| formula | symmetry | system | theory | remark | result | expt. |
|---|---|---|---|---|---|---|
| cubic double perovskite barium ferromolybdate | - | - | RPBE | - | magnetic moment 0.4 μB/atom | saturation moment per atom = 0.36 μB (powder, SQUID magnetometry) |
| TaNbCN | P4/mmm | - | PBE | - | volume 11 Å³/atom | - |
| KTi2CP | P4mm | biaxial ε_∥ = -0.75%, (110) plane | MACE-MPA-0 (machine-learned potential) | without LO-TO splitting | highest zone-center phonon 421 cm-1 | - |
| C15 TaCo2 | Fd-3m | - | LDA | - | magnetic moment 0.2 μB/atom | - |
| SnMoSe4 | P-6m2 | at 6 GPa | rev-vdW-DF2 | - | lattice constant a 3.459 Å; lattice constant c 11.94 Å; density 7.121 g/cm³; mean distance to the nearest neighbour 2.624 Å; mean distance from the Sn site to its 6 nearest neighbours 2.687 Å | - |
| WNbO4 | P-42_1m | - | LAK | - | theoretical band gap 0.0 eV | - |
| WMoTe4 | Cm | at a pressure of 1 GPa | PBE+D3(BJ) | - | lowest optical phonon at the zone centre (negative if imaginary) 72.91 cm⁻¹ | - |
| TiMoSe4 | P-6m2 | at 6 GPa | LDA | - | density of states at the Fermi level 0.285 states/eV per atom | - |
| Ga5Al2P2As5 | R3m | - | PET-MAD-S 1.6+D3(BJ) (machine-learned potential) | without LO-TO splitting | highest zone-center phonon 413 cm-1 | - |
| h-tungsten(VI) oxide | P6/mmm | -0.8% axial strain in the [0001] direction | PET-OMAD-S (machine-learned potential) | - | volume 15 Å³/atom | unstrained WO3 (P6/mmm): volume = 14.99 Å³/atom (diffraction) |
| V2Mn2O5F7 | C2 | - | PBE+U | - | volume 13 Å³/atom | - |
| SnTiSe4 | I-4 | - | PBE | - | electron effective mass 0.65 m_e | - |
| β-silicon nitride | - | - | PBE+D3 | - | theoretical smallest direct gap 4.477 eV | Si3N4 (c (cubic), Fd-3m): band gap = 4.8 eV |
| CdSn2Se2Te | C2/c | C2 order with 56% unlike pairs | SCAN | - | theoretical band gap 0.0 eV | - |
| BaSrHf2O6 | Imm2 | - | HSE06 | - | theoretical smallest direct gap 5.551 eV | - |
| CsLaFeTaO6 | F-43m | - | PBEsol | - | formation energy -2.4 eV/atom | - |
| Zr2Ti2NbN5 | Immm | biaxially strained by +3% in the (100) plane, cell otherwise fixed | MACE-MPA-0 (machine-learned potential) | - | energy relative to the unstrained cell 33.39 meV/atom; mean in-plane stress, positive in tension 14.99 GPa | - |
| Bi2RuScO6 | R3 | - | PBEsol | - | magnetic moment 0.1 μB/atom | - |
| InBN2 | P-6m2 | - | r²SCAN+rVV10 | - | density 4.245 g/cm³; mean distance to the nearest neighbour 1.865 Å; lattice constant a 3.229 Å; lattice constant c 6.654 Å; mean distance from the In site to its 3 nearest neighbours 1.865 Å | - |
| Fe2NiB3 | Cmcm | - | PBEsol | - | magnetic moment 0.2 μB/atom | - |
| Ti4CrAlN2 | P-6m2 | - | MACE-MPA-0 (machine-learned potential) | - | elastic constant C44 90.04 GPa; Poisson's ratio (Hill average) 0.250; longitudinal speed of sound in a polycrystal 7.575 km/s; transverse speed of sound in a polycrystal 4.375 km/s; elastic Debye temperature 617.4 K | - |
| paraelectric hexagonal YMnO3 | P63/mmc | +2% biaxial strain in the (10-10) plane | PBE | - | largest spin moment on one atom 3.598 μB | unstrained YMnO3 (hexagonal ferroelectric, P63cm): ordered moment = 3 μB (for Mn, neutron diffraction) |
| 2H-silicon carbide | P6_3mc | biaxial ε_∥ = -1%, (0001) plane | PBE | - | volume 10 Å³/atom | unstrained SiC (P63mc): volume = 10.34 Å³/atom (diffraction) |
| Bi2RuFeO6 | R3 | biaxial ε_∥ = -3%, (0001) plane | PBE | - | magnetic moment 0.4 μB/atom | - |